Simulation summary

| Crystal | Space group | measured | Functional | Average volume per atom [Å3/atom] |
|---|---|---|---|---|
| In3Se2S | Cm | - | PET-OMat-S+D3(BJ) (machine-learned potential) | 28.3 |
| Si | - | volume 20.02 Å³/atom (298 K, diffraction) | GGA-PBEsol | 20.1 |
| tetragonal AlGaRu2 | P4/mmm | - | GGA-PBEsol | 13.3 |
| tetragonal perovskite PbBaO3 | - | PbBaO3 (C2/m): volume 15.47 Å³/atom (diffraction) | r2SCAN+rVV10 | 15.7 |
| cubic MoIn | Pm-3m | - | GGA-PBEsol | 17.4 |
| Pd3Cu | I4/mmm | - | GGA-PBEsol | 13.9 |
| Hf3ZrN4 | Pm-3m | - | GGA-PBE | 11.8 |
| monoclinic NaBO2 | P21/c | NaBO2 (R-3c): volume 11.08 Å³/atom (diffraction) | SevenNet-l3i5 (machine-learned potential) | 13.6 |